Computed values

compound & space group & case & method & remark & result & expt. \\
\hline
Sr2HfNbS6 & P4/mmm & - & MACE-MPA-0 (machine-learned potential) & without LO-TO splitting & highest Γ-point phonon frequency 390 cm-1 & - \\
TiAgGe2 & P4/nmm, #129 & - & r²SCAN & - & bulk modulus K 115 GPa & - \\
TlInCl6 & C2 & - & HSE06+D3 & - & computed Eg^dir 3.869 eV & - \\
TiTa7 & P4/mmm & - & SevenNet-l3i5 (machine-learned potential) & - & formation energy per atom 0.0 eV per atom & - \\
ReMo3O12 & Im-3m, #229 & - & GGA-PBEsol & - & density 5.106 g/cc; mean nearest-neighbour (NN) spacing 1.883 Å; lattice parameter a 7.567 Å; average Mo-site bond length (6 nearest neighbors) 1.898 Å & - \\
InBi4Se7 & P-3m1, #164 & (0001) biaxial strain, ε∥ = +2%, ε⊥ = 0 & rVV10 & doubtful: the average over energy may be far from the value at the Fermi level itself, and can even change the other way & average DOS within approximately ±0.4 eV of the Fermi level 0.248 states/eV per atom & - \\
PuRh3 & Pm-3m, #221 & (111) biaxial strain, ε∥ = +3.6%, ε⊥ = 0 & GGA-PBEsol & - & average DOS within approximately ±0.2 eV of the Fermi level 4.675 states/eV per atom; Fermi-surface average of vF 0.894 10⁵ m/s; E_strained − E_unstrained 58.58 meV/atom; mean biaxial stress (tension positive) 15.17 GPa & - \\
Cd3S2Te & Cm, #8 & Cm site ordering & HSE & - & computed E_gap 1.4 eV & - \\
lithium niobate-type TiFeO3 & - & - & PET-OMat-S (machine-learned potential) & - & V/N 11 Å^3/atom & TiFeO3 (R-3): volume = 10.53 Å³/atom (diffraction) \\
wurtzite ZnTe & P63mc & - & LDA & - & hole conductivity effective mass (directional harmonic mean) 0.228 m₀ & ZnTe (phase not stated): hole mass = 0.6 m_e (weighted average) \\
Zr3WSe8 & R-3m & - & TM & doubtful: it includes the strain energy of another functional's geometry & formation energy per atom -1.1 eV per atom & - \\
Y2MoO6 & Ccce, #68 & - & r2SCANh & - & computed Eg^dir 3.486 eV & - \\
Pd4PtNi5 & C2/m & - & SevenNet-0 (machine-learned potential) & - & bulk modulus K 197 GPa & - \\
CoPt3Ni4 & Imm2, #44 & - & EAM (force field) & without LO-TO splitting & highest Γ-point phonon frequency 267 cm-1 & - \\
Nb & - & - & GFN1-xTB (tight binding) & - & V/N 19 Å^3/atom & volume = 17.98 Å³/atom (diffraction) \\
HfPd4Sn3 & R-3m, #166 & - & WC & - & formation energy per atom -0.5 eV per atom & - \\